Mg2Pt in I4/mcm; LDA (remark: doubtful: it includes the strain energy of another functional's geometry); energy of formation -0.7 eV per atom [experimental value: formation enthalpy -0.676 eV per atom (at 298 K, by solution calorimetry)]
ordered ZnSe0.125Te0.875 in Pmm2; HSE; energy of formation -0.6 eV per atom
Cu6Pt5Ni3Co2 in P1; HSE (remark: doubtful: it includes the strain energy of another functional's geometry); energy of formation -0.1 eV per atom
MgCa7C16 in Fmmm; HSE; energy of formation 0.0 eV per atom
Ag4TeSe3S2 in Cm; HSE (remark: doubtful: it includes the strain energy of another functional's geometry); energy of formation 0.0 eV per atom
Au3KCs2C6 in C2/m; WC (remark: doubtful: it includes the strain energy of another functional's geometry); energy of formation 0.4 eV per atom
Pb2Sn2S3Se in R-3m; SOGGA (remark: doubtful: it includes the strain energy of another functional's geometry); energy of formation -0.5 eV per atom
AuPt2Ba6 in P-31m; r2SCAN+rVV10+SOC (remark: doubtful: it includes the strain energy of another functional's geometry); energy of formation -0.6 eV per atom